C on the N site (next to 1 Ga and 3 In) in InGaN2 [P3m1] (+0.75% biaxial strain in the (0001) plane (indexed on the ordered cell), 1 in 18) was studied in LAK, where its total magnetization of the cell equals 1 Bohr magnetons and its maximum local spin moment equals 0.249 Bohr magnetons. Sb on the Te site (next to 6 Ge) in Ge2As2Te5 [P-3m1] (sublattice concentration 1/20) was studied in rev-vdW-DF2, where its lattice parameter a equals 4.126 angstrom, its average nearest-neighbor distance at the 6-coordinate dopant site equals 2.893 angstrom and its relative change in volume per atom equals -1.442 %. CaSbAsO6 [P312] was studied in HSE06@PBE, where its calculated largest gap near EF equals 4.886 eV and its calculated E_LUMO − E_HOMO equals 4.886 eV. TiWTa4Al18 [Cmmm] was studied in DFT-PBEsol, where its lattice parameter a equals 8.471 angstrom, its length of lattice vector b equals 16.18 angstrom and its c-axis length equals 5.398 angstrom. The (10-10) surface of TaMoN2 [P-3m1] (7.4 Å film) was studied in SevenNet-0 (machine-learned potential), where its surface energy equals 1.21 J/m2. Within RPBE, the (0 1 0) face of monoclinic NaOH (6.7 Å slab) is found to have a VBM depth below vacuum of 3.54 eV. MoSi4C5 [R3m] was studied in DFT-PBEsol (remark: doubtful: the average over energy may be far from the value at the Fermi level itself, and can even change the other way), where its density of electronic states g(E) within roughly 0.4 eV on either side of the Fermi level equals 0.187 states/eV per atom. Within DFT-PBE, In on the Ga site (next to 4 As) in Ga3As2Sb [I-4m2] (sublattice concentration 1/15) is found to have a lattice parameter a of 4.200 angstrom, a c-axis length of 17.91 angstrom, an average nearest-neighbor distance at the 4-coordinate dopant site of 2.664 angstrom and a relative change in volume per atom of 1.317 %. Neutral S on the Co site in Co3Sn2S2 [R-3m] (periodic cell with 28 atoms) was studied in DFT-PBEsol, where its largest displacement of a host atom equals 0.553 angstrom. Within MACE-MPA-0+D3(BJ) (machine-learned potential), In4Sb3P [P-43m] is found to have a polycrystalline P-wave velocity of 3.606 km s⁻¹, a polycrystalline shear wave velocity of 1.779 km s⁻¹ and an elastic Debye temperature θD of 186.7 K. Within DFT-PBE, a neutral P vacancy (site 4 of 5) in Ta2Nb4AsP5 [Cm] (36-atom cell) is found to have a mean outward displacement of first-shell atoms from the defect site of 0.008 angstrom and a largest displacement of a host atom of 0.063 angstrom. monoclinic ZrO2 [P21/c] was studied in HSE06@PBE, where its calculated lowest direct bandgap equals 5.625 eV. In experiments on it, the smallest direct gap is 5.3 eV (monoclinic, electron energy loss spectroscopy). Within vdW-DF2, P on the Se site (next to 3 W) in TaWSe4 [P-6m2] (sublattice concentration 1/16) (remark: doubtful) is found to have a density of electronic states g(E) within roughly 0.4 eV on either side of the Fermi level of 0.479 states/eV per atom. Within DFT-PBEsol, O on the N site in Li2MnN2 [P-3m1] (sublattice concentration 1/18) is found to have a calculated E_LUMO − E_HOMO of 0.000 eV and a calculated largest gap near EF of 0.300 eV. Within DFT-HSE06, Al on the Pt site in a sheet of PtS2 (25% Al-doped) is found to have a calculated largest gap near EF of 1.952 eV, a calculated E_LUMO − E_HOMO of 0.000 eV and a maximum local spin moment of 0.107 Bohr magnetons. Within PW91, a (11-20)-oriented film of TaB2 (roughly 9 Å in thickness, outermost Ta sites occupied by Mo) is found to have a work function φ of 5.30 eV. The (1 0 0) face of Na2LiTe3 [Cmcm] (7.0 Å slab) was studied in DFT-PBE (remark: doubtful: it includes the strain energy of another functional's geometry), where its surface energy equals 0.30 J/m2. A (010) film of Ca2SnGe (about 9 Å thick (on the ordered crystal's own axes), with Li for the outermost Ca) was studied in DFT-PBEsol (remark: doubtful), where its work function φ equals 3.84 eV. Within vdW-DF-cx, a 2D sheet of 2H-SnS2 (2-layer stack) is found to have an E_vac − E_CBM of 5.34 eV. Experiment gives SnS2 (P-3m1) an electron affinity of 4.16 eV (single crystal, 300 K, slight surface contamination, possible band bending, XPS and IPES). P on the N site in ZrN [P63/mmc] (5.56% P-doped) was studied in DFT-PBE, where its density of electronic states g(E) within roughly 0.4 eV on either side of the Fermi level equals 0.279 states/eV per atom. The (0001) face of rhombohedral Sb (14.7 Å slab) was studied in WC, where its density of electronic states g(E) within roughly 0.2 eV on either side of the Fermi level equals 0.115 states/eV per atom. Within DFT-PBEsol, NiCu9 [P-6m2] is found to have a density of electronic states g(E) within roughly 0.4 eV on either side of the Fermi level of 0.451 states/eV per atom and a maximum local spin moment of 0.105 Bohr magnetons. Within rev-vdW-DF2, NiPt3O8 [P-3m1] is found to have a crystal density of 9.436 g/cc, a nearest-neighbor distance averaged over all atoms of 1.972 angstrom, a lattice parameter a of 6.141 angstrom, a c-axis length of 4.159 angstrom, an average bond length from Ni to its 6 closest atoms of 1.931 angstrom and an average bond length from Pt to its 6 closest atoms of 2.035 angstrom. Within DFT-HSE06, the (1 1 0) face of GaSb-I (11.0 Å slab) is found to have an E_vac − E_CBM of 3.75 eV. Measurements on the (110) surface of GaSb (F-43m) find an electron affinity of 4.06 eV (single crystal, (110) face, photoelectric threshold minus gap).